DFT results

With mTASK, we obtain for HRhO2 [Pmn21] a computed smallest direct gap of 1.030 eV.
In the lab, unstrained CdP2 (P43212) shows a band gap of 2.02 eV (single crystal, 293 K). With evGW0@r2SCAN, we obtain for orthorhombic cadmium diphosphide (-1% uniaxial strain along [010]) a computed smallest direct gap of 2.551 eV.
With hybrid DFT (HSE06), we obtain for monoclinic Cd2Mg2STe3 [Cm, #8] (-3.6% biaxial strain in the (001) plane) a computed smallest direct gap of 1.962 eV.
Experiment gives CdS (P63mc) a band gap of 2.5 eV (298 K). Calculations on hexagonal cadmium sulfide with WC yield a computed smallest direct gap of 0.992 eV.
Calculations on tetragonal BeCa3N2O [P4/mmm, #123] with B3LYP yield a computed smallest direct gap of 2.878 eV.
Calculations on MgCdSe2 [R3m] with DD-PBE0+SOC yield a computed smallest direct gap of 2.405 eV.
Calculations on ScSbO4 [P21/c] with r2SCAN+rVV10 yield a computed smallest direct gap of 2.885 eV.
With B3LYP+SOC, we obtain for tetragonal CdCl2F2Rb2 [I4/mmm, #139] a computed smallest direct gap of 5.532 eV.
Calculations on orthorhombic GeO4Ti [C222_1, #20] with B3LYP yield a computed smallest direct gap of 6.391 eV.
With DFT (r2SCAN), we obtain for monoclinic Cu2In2SSeTe2 [C2, #5] a computed smallest direct gap of 0.221 eV.
Calculations on cubic Be3HgTe4 (beryllium mercury telluride) [P-43m, #215] with SCAN0 yield a computed smallest direct gap of 2.375 eV.
Calculations on Au2CdSiTe4 [I-42m] with HSE12s yield a computed smallest direct gap of 0.444 eV.
With r2SCAN0, we obtain for tetragonal As2Ba2Ca2O [I4/mmm, #139] a computed smallest direct gap of 2.013 eV.
With DD-RSH-CAM, we obtain for tetragonal AgAl3As2Te2 [P-4m2, #115] a computed smallest direct gap of 1.874 eV.
With hybrid DFT (HSE06), we obtain for LiY2AuO2Te2 [P-4m2] (+2.4% uniaxial strain along [100], other dimensions held) a computed smallest direct gap of 1.906 eV, an energy relative to the unstrained structure of 4.884 meV atom⁻¹ and a σ_uniaxial (tensile > 0) of 3.236 GPa.
Calculations on rhombohedral Al5As3P2 [R3m, #160] with PBE0+SOC yield a computed smallest direct gap of 3.623 eV.
Calculations on orthorhombic As4MgNa2Rb2Zn3 [Fmm2, #42] (at 3 GPa) with hybrid DFT (HSE06) yield a computed smallest direct gap of 1.203 eV.
With hybrid DFT (HSE06), we obtain for tetragonal AlAs4NSb4 [I-4, #82] (+1% uniaxial strain along [110]) (remark: doubtful) a computed smallest direct gap of 0.579 eV.
In the lab, GaAl2N3 (alloy, P63mc) shows a band gap of 4.87 eV (film, optical transmittance and reflectance). With DFT (r2SCAN), we obtain for GaAl2N3 [I-4m2] a computed smallest direct gap of 3.787 eV.
Calculations on trigonal Mg3Zn2HgS6 (magnesium zinc mercury sulfide) [P3m1, #156] with B3PW91 yield a computed smallest direct gap of 2.583 eV.
Calculations on trigonal HfSSe [P3m1, #156] (at 4 GPa) with GW (G0W0@r2SCAN) yield a computed smallest direct gap of 1.927 eV.
Calculations on rhombohedral CdS4SeZn4 [R3m, #160] with HISS yield a computed smallest direct gap of 2.227 eV.
With DFT (LDA), we obtain for monoclinic Re2S2Se4W [Cm, #8] (remark: doubtful: the gap is so narrow that the bands may be crossed or inverted) a computed smallest direct gap of 0.367 eV.
With hybrid DFT (HSE06), we obtain for orthorhombic Al4As3Sb [Pmm2, #25] a computed smallest direct gap of 1.509 eV.
Calculations on cubic ZrRu2Si (zirconium ruthenium silicide) [Fm-3m, #225] (at 3 GPa) with hybrid DFT (HSE06) yield a computed smallest direct gap of 1.004 eV.
When Mg0.25Zn0.75O (alloy, wurtzite, P63mc) is measured, the band gap is 3.8 eV (film, 300 K, optical absorption). With vdW-DF-cx, we obtain for orthorhombic MgZn3O4 (magnesium zinc oxide) [Cmmm, #65] (-0.8% uniaxial strain along [100]) a computed smallest direct gap of 1.426 eV.
As measured, Zn0.75Mg0.25S (alloy, P63mc) has a band gap of 3.95 eV (film, 300 K, optical transmission). With DFT (r2SCAN), we obtain for orthorhombic MgZn3S4 (magnesium zinc sulfide) [Pmm2, #25] a computed smallest direct gap of 2.952 eV.
Calculations on monoclinic BaBr2Cl2In2 [C2/m, #12] with LDA (VWN) yield a computed smallest direct gap of 2.542 eV.
Calculations on rhombohedral BiCa2O6Sb [R-3, #148] with DD-RSH-CAM yield a computed smallest direct gap of 5.279 eV.
With r2SCAN+D3(BJ), we obtain for Ga5As4Sb [Imm2] a computed smallest direct gap of 0.621 eV.
Calculations on Ga4Te3Se3 [P1] (at 4 GPa) with hybrid DFT (HSE06) yield a computed smallest direct gap of 1.886 eV.
With GLLB-SC, we obtain for trigonal Sc2InN3 (scandium indium nitride) [P-3m1, #164] (at 4 GPa) a computed smallest direct gap of 3.574 eV.